Crystal	Symmetry	Case	Theory	Remark	Result	observed
RuLiRbF6 (11-20) surface	P312	film thickness 10.6 Å	r2SCAN+rVV10	-	net spin moment 0.3 μ_B/atom	-
CuPtNb (11-20) surface	P-6m2	film thickness 8.6 Å	BEEF-vdW	doubtful: it includes the strain energy of another functional's geometry	surface energy per unit area 2.2 J m-2	-
ZrMg2O4	C2/m	-	PBEsol	-	formation energy -3.0 eV per atom	-
wurtzstannite copper zinc germanium sulfide	-	I_{S} (site 1 of 3), 1-in-16 replacement	HSE06	-	computed maximum gap around the Fermi energy 0.724 eV; computed electronic gap between occupied and empty levels 0.520 eV; M_tot per cell 1 μB; highest spin magnetic moment among all atomic sites 0.187 μB	undoped Cu2ZnGeS4 (Pmn21): band gap 2.02 eV (300 K, polarized absorption)
indium vanadate-V	-	Te_{In}, 1-in-4 replacement	r2SCAN+rVV10	-	substitution energy E_sub 2.7 eV	-
Zn4AgBa2Ge3	P-4m2	V_{Zn}^{0} (site 2 of 3), 40 atoms per supercell	r²SCAN	-	average DOS within approximately ±0.4 eV of the Fermi level 0.334 states/eV per atom	-
Sr3AsClBr2	P4/mmm	S_{Br}, 1-in-8 replacement	PBEsol	doubtful	M_tot per cell 0.238 μB; highest spin magnetic moment among all atomic sites 0.017 μB	-
IrAsTe (001) surface	P2_13	film thickness 6.2 Å	mBEEF	doubtful: it includes the strain energy of another functional's geometry	surface energy per unit area 1.0 J m-2	-